| crystal | symmetry | case | functional | ΔH_f [eV atom⁻¹] | measured |
|---|---|---|---|---|---|
| Heusler Co2FeGe | Fm-3m | - | DFT-r2SCAN | -0.20 | formation enthalpy = -46.39 kJ/mol (powder, 298 K, high-temperature direct synthesis calorimetry) |
| Ra2HgP2 | Ibam | - | r²SCAN+rVV10 | -0.83 | - |
| Ru2Ir2B3 | R3m | - | DFT-r2SCAN | -0.26 | - |
| NbSiP | P4/nmm | - | DFT-r2SCAN | -0.72 | - |
| fcc vanadium dihydride | - | - | DFT-PBE | -0.21 | - |
| Sr2ZnF6 | P21/c | - | DFT-PBEsol | -3.38 | - |
| Zr7Pd13 | P-1 | ISPIN = 1 | DFT-r2SCAN | -0.74 | - |
| ThGa3N | P4/nmm | - | DFT-r2SCAN | -0.73 | - |
| osmium monoboride (OsB) | P63/mmc | - | DFT-PBE | 0.10 | - |
| alpha-diplatinum silicide | - | - | DFT-r2SCAN | -0.77 | formation enthalpy = -0.73719 eV/atom |
| plumbic oxide (PbO2) | P-3m1 | - | rev-vdW-DF2 | -0.79 | PbO2 (rutile, P42/mnm): formation enthalpy = -277 kJ/mol (298 K) |
| AgLaOS | P4/nmm | - | DFT-r2SCAN | -2.23 | - |